Task: estimate the PBE+D3 result for HgCdSe2 (P3m1) (on the lattice of HgZnSe2).
Answer: min. optical phonon freq. at Γ (imag. as negative) -26.16 1/cm

Task: estimate the DFT (PBEsol) result for N8SiZr5 (R-3m) (at 10 GPa).
Answer: computed E_gap 0.5 eV

Task: estimate the DFT (PBE) result for Na2LiS3 (Amm2) (at 1.5 GPa).
Answer: cell length a 5.165 Å, lattice parameter b 12.75 Å, c-axis length 7.334 Å, mass density 2.050 g/cc, mean NN distance 2.453 Å and shortest S–X distance (X in the first shell) 2.106 Å

Q: What does DFT (PBE) give for LaO7ScSi2 (C2) (-3% biaxial strain parallel to (001)) (remark: doubtful)?
A: The hole effective mass m_h* harmonically averaged over directions is 1.691 mₑ.

Q: What does DFT (PBE) give for Mg5O7Zn2 (C2/m) (ε_biax = +3% in the (100) plane, all other strains zero) (remark: doubtful)?
A: The hole effective mass m_h* harmonically averaged over directions is 1.459 mₑ.

Task: estimate the DFT (PBE) result for a 2D sheet of Se4SnTi.
Answer: D(E) averaged from about 0.2 eV below to about 0.2 eV above E_F 0.202 states/eV per atom

Task: estimate the PET-OMat-S (machine-learned potential) result for Sr2ZrMnO6 (P4/mmm) (remark: not the ground state).
Answer: Voigt–Reuss–Hill shear modulus 88.85 GPa, Young's modulus (Voigt–Reuss–Hill average) 219.7 GPa, elastic stiffness coefficient c11 273.8 GPa, elastic stiffness coefficient c12 72.09 GPa, elastic stiffness coefficient c13 65.82 GPa and elastic stiffness coefficient c33 293.8 GPa

Q: What does r2SCAN meta-GGA give for Cr2NaO4 (Pnma)?
A: The maximum spin magnetic moment on a single atom is 2.740 μB.

Task: estimate the PET-MAD-S 1.6 (machine-learned potential) result for W2MoO9 (Cmmm) (-1.6% uniaxial strain along [001]).
Answer: volume per atom 15 Å3/atom

Task: estimate the PBE+D3 result for Ba3N (P63/mcm).
Answer: volume per atom 45 Å3/atom

Task: estimate the DFT (PBEsol) result for ScGaN2 (R-3m).
Answer: ε_s 46

Task: estimate the RPBE result for AlGaIn2O6 (R3) (+2% biaxial strain parallel to (0001)).
Answer: volume per atom 12 Å3/atom

Q: What does DFT (PBEsol) give for AlSb (R-3m) (at 8 GPa)?
A: The volume per atom is 20 Å3/atom.
Measurements on AlSb (F-43m) at ambient pressure find a volume of 28.86 Å³/atom (diffraction).

Task: estimate the r2SCAN meta-GGA result for Ge2Ni (Cmce) (-1% biaxial strain parallel to (001)).
Answer: longest Ge–neighbour distance in the first coordination sphere 3.081 Å and strain perpendicular to the (001) plane 0.707 %

Q: What does DFT (PBEsol) give for a 2D sheet of MoSe2?
A: The electron affinity is 3.8 eV.

Q: What does DFT (PBEsol) give for Ni5Pd3 (Pm) (+2.4% biaxial strain parallel to (001))?
A: The D(E) averaged from about 0.2 eV below to about 0.2 eV above E_F is 1.963 states/eV per atom, the spin polarization around the Fermi energy is -80.10 %, the maximum spin magnetic moment on a single atom is 0.796 μB, the strain-induced change in total energy is 13.09 meV/atom and the mean biaxial stress (tension positive) is 6.577 GPa.

Task: estimate the rigid-ion Morse (force field) result for O3SnSr (Imma) (remark: without LO-TO splitting).
Answer: highest Γ-point phonon frequency 859 1/cm

Task: estimate the PET-OMat-S (machine-learned potential) result for Co3Li2O8Sb (R-3m).
Answer: volume per atom 10 Å3/atom

Task: estimate the DFT (PBEsol) result for Ba2O6SnZr (P4/mmm) (uniaxial strain ε = -2% along [001]) (remark: doubtful).
Answer: hole effective mass m_h* harmonically averaged over directions 1.085 mₑ

Task: estimate the rigid-ion Morse (force field) result for GeO8Si3 (C2/m) ([001] axis strained by +2%, remaining dimensions unchanged).
Answer: strain-induced change in total energy 4.655 meV/atom and uniaxial stress (+ tensile, − compressive) 8.402 GPa

Task: estimate the DFT (PBEsol) result for Au2Bi4LaY (P4mm).
Answer: cell length a 4.648 Å, c-axis length 9.661 Å, mass density 11.60 g/cc, mean NN distance 3.108 Å, shortest Bi–X distance (X in the first shell) 2.950 Å and longest Bi–neighbour distance in the first coordination sphere 3.879 Å

Q: What does DFT (PBEsol) give for KLaSi4 (Pmmm)?
A: The D(E) averaged from about 0.2 eV below to about 0.2 eV above E_F is 0.469 states/eV per atom.

Task: estimate the DFT (PBE) result for F4Na3Rb (Pm-3m).
Answer: m_e* 0.55 mₑ

Task: estimate the DFT (PBEsol) result for GeSi2N4 (P21/m) (-1% uniaxial strain along [010]).
Answer: volume per atom 11 Å3/atom